EAM (force field) predicts that CoFe₃Ni₅Pt₃ (Pmm2) ((001) plane strained biaxially by -2.25%) has a volume of 11.6 Å³/atom.
PBEsol predicts that AgClNiP (R3m) has a lattice constant a of 3.199 Å, a lattice constant c of 22.11 Å, a density of 5.924 g/cm³ and a mean distance to the nearest neighbour of 2.325 Å.
In experiments on Cu (Fm-3m), the shear modulus is 44.1 GPa (fcc, polycrystal, annealed bar), the Young's modulus is 129.8 GPa (298 K, OFHC grade), the C11 is 168.4 GPa (single crystal, 300 K) and the C12 is 121.4 GPa (A1, single crystal, 298 K, adiabatic). AM05 predicts that Cu (Fm-3m) has a density of states within about 0.2 eV of the Fermi level of 0.295 states/eV per atom, a mean Fermi velocity of 10.99 10⁵ m/s, a shear modulus (Hill average) of 60.26 GPa, a Young's modulus (Hill average) of 161.0 GPa, an elastic constant C11 of 204.2 GPa and an elastic constant C12 of 143.7 GPa.
MS2 predicts that strontium stannate (R-3) (lattice fixed to that of CdSnO₃) has a mean electron mass of 0.36 m_e.
Experiment gives NbC (Fm-3m) a formation enthalpy of -33 kcal/mol (NaCl type, 298 K). SevenNet-0 (machine-learned potential) gives cubic niobium monocarbide an energy of formation of -0.52 eV/atom.
PBE gives Hf₂O₈ScTa (I-4) a mean electron mass of 1.76 m_e.
LDA predicts that Li₂MgPb (Fm-3m) has a density of states within about 0.2 eV of the Fermi level of 0.243 states/eV per atom, a mean Fermi velocity of 8.788 10⁵ m/s, a Drude plasma energy (mean over directions) of 5.102 eV and a resistivity times mean free path, ρλ (mean over directions) of 17.66 10⁻¹⁶ Ω m².
PBE0 predicts that AgCl₂Cu (P-4m2) (2 GPa) has a theoretical band gap of 2.77 eV.
r2SCAN gives Al₆As₅P (Pm) ((001) plane strained biaxially by -4.5%) a longest distance from Al to its first shell of neighbours of 2.446 Å and a strain normal to the (001) plane of 2.358 %.
RPBE gives a sheet of SnSSe (remark: doubtful) an electron affinity of 5.36 eV.
PBE gives Cu3In (Pm-3m) a density of states within about 0.2 eV of the Fermi level of 0.296 states/eV per atom and a mean Fermi velocity of 11.50 10⁵ m/s.
RPBE predicts that BrILiRb (R3m) has a theoretical smallest direct gap of 3.788 eV.
PET-OMAD-S (machine-learned potential) predicts that AlIn₃Sb₄ (P3m1) has a bulk modulus of 43 GPa.
PET-OMAD-S (machine-learned potential) predicts that anti-Ruddlesden-Popper OP₂Sr₄ (I4/mmm) ((001) plane strained biaxially by +1.5%) has a volume of 26.2 Å³/atom.
PBEsol gives AlAs₃GaIn (Pmn2₁) an energy relative to the Cm order of 6.277 meV/atom.
When unstrained Si (4-layer polytype, P63/mmc) is measured, the band gap is 1.2 eV (optical transmission). HSE06@PBE predicts that hexagonal diamond silicon (P6₃/mmc) (under uniaxial strain of +2.4% in the [1-100] direction, other dimensions fixed) has a theoretical band gap of 0.78 eV.
When Rh2S3 (orthorhombic, Pbcn) at ambient pressure is measured, the density is 6.4 g/cm³. PBE predicts that rhodium sesquisulfide (R-3c) (6 GPa) has a lattice constant a of 5.943 Å, a lattice constant c of 15.57 Å, a density of 6.316 g/cm³, a mean distance to the nearest neighbour of 2.325 Å, a shortest distance from S to its first shell of neighbours of 2.325 Å and a longest distance from S to its first shell of neighbours of 2.377 Å.
Measurements on unstrained MgO (periclase, Fm-3m) find a static permittivity of 9.8. PBE predicts that h-magnesia (under uniaxial strain of +2.25% in the [0001] direction, other dimensions fixed) has a static permittivity of 9.0.
Experimentally, FeNi3 (Pm-3m) has an ordered moment of 2.99 μB (Cu3Au type, for Fe, ordered state). PBE predicts that awaruite (FeNi₃) has a density of states within about 0.2 eV of the Fermi level of 0.729 states/eV per atom, a mean Fermi velocity of 3.305 10⁵ m/s, a spin polarisation near the Fermi level of -59.31 % and a largest spin moment on one atom of 2.867 μB.
In the lab, ZnSe (F-43m) shows a band gap of 2.7 eV (bulk). GW (G0W0 from PBE) predicts that 4H-zinc(II) selenide (P6₃mc) has a theoretical band gap of 2.35 eV.
Tersoff (force field) gives Ge₃Si (P-6m2) (uniaxial strain ε = +1.5% along [0001]) an energy relative to the unstrained cell of 2.313 meV/atom and a uniaxial stress, positive in tension of 2.288 GPa.
r2SCAN gives Cu₂GaO₄Sc (P-3m1) a bulk modulus of 159 GPa.
SevenNet-0 (machine-learned potential) predicts that FePb₃S₄ (Cmmm) has an energy of formation of -0.33 eV/atom.
HSE06 predicts that Cd₃SSe₅Zn₃ (P3m1) has a theoretical smallest direct gap of 1.900 eV.